Computed values

Task: estimate the r²SCAN+D3(BJ) result for beta-InSe [P6_3/mmc].
Answer: hole eff. mass (directional harmonic avg.) 0.202 m_e
When InSe (gamma-rhombohedral, R3m) is measured, the hole mass is 0.17 m_e (along c, quoted measured value from earlier work).

Q: What does DFT-r2SCAN give for HfZrTiGeO8 [P222] (remark: doubtful)?
A: The hole eff. mass (directional harmonic avg.) is 2.731 m_e.